- V8Zn (I4/mmm): DFT (LDA) near-Fermi-level density of states (DOS, window half-width ≈ 0.4 eV) 1.265 states/eV per atom
- CrRu3 (P63/mmc), (0001) surface, 8.4 Å film: LDA+SOC near-Fermi-level density of states (DOS, window half-width ≈ 0.2 eV) 1.109 states/eV per atom
- CsBr3 (Pnma): PBEsol+D3 calculated direct gap Eg,dir 2.243 eV
- Na3ScBr6 (P-31c), (0001) surface, 6.5 Å film: DFT (r2SCAN) E_vac − E_VBM 6.74 eV
- Pt2Si (I4/mmm): LDA (VWN) near-Fermi-level density of states (DOS, window half-width ≈ 0.4 eV) 0.274 states/eV per atom
- InGe6Te8 (R-3): DFT (LDA) (remark: doubtful: it includes the strain energy of another functional's geometry) formation enthalpy 0.00 eV/atom
- Ta3CN2 (P-6m2): AM05 near-Fermi-level density of states (DOS, window half-width ≈ 0.4 eV) 0.380 states/eV per atom
- Y5RuAg4 (P4/mmm), (101) surface, slab thickness = 10.3 Å: DFT (r2SCAN) surface energy per unit area 1.29 J m⁻²
- MgZrGa2 (P4/mmm), V_{Ga} (q = 0), calculated in a cell of 32 atoms: MS0 near-Fermi-level density of states (DOS, window half-width ≈ 0.4 eV) 0.328 states/eV per atom
- Ba2MgAu (R3m): DFT (PBEsol) near-Fermi-level density of states (DOS, window half-width ≈ 0.4 eV) 0.946 states/eV per atom
- CuBiS2 (Fdd2), (100) surface, slab thickness = 7.6 Å: HSEsol calculated electronic band gap 1.93 eV; vs lab value: bulk CuBiS2 (Pnma): band gap 1.65 eV (approximate value)
- cubic BaZrO3 (Pm-3m), P_{O}, dopant: P, 8.33%: hybrid DFT (HSE06) calculated width of the largest electronic gap close to EF 2.142 eV, calculated E_LUMO − E_HOMO 0.635 eV, total spin magnetic moment of the cell 1 Bohr magnetons, largest on-site spin moment 0.333 Bohr magnetons; vs lab value: undoped BaZrO3 (cubic perovskite, Pm-3m): band gap 4.74 eV (UV-visible transmittance)
- Mg2Ge2PSbAs2 (C2): DFT (PBEsol) electron band mass 0.09 m₀
- MgTiF6 (Fm-3m), Cu substituting for Mg, 1 in 8: DFT (PBEsol) total spin magnetic moment of the cell 1 Bohr magnetons, largest on-site spin moment 0.788 Bohr magnetons
- MnAu5Zn2 (Pbam), V_{Au} (q = 0) (site 1 of 3), vs. pure elements, 32 atoms/cell: DFT (PBEsol) defect formation energy 0.76 eV
- Sc8CN3S3 (R-3m): DFT (LDA) near-Fermi-level density of states (DOS, window half-width ≈ 0.4 eV) 0.390 states/eV per atom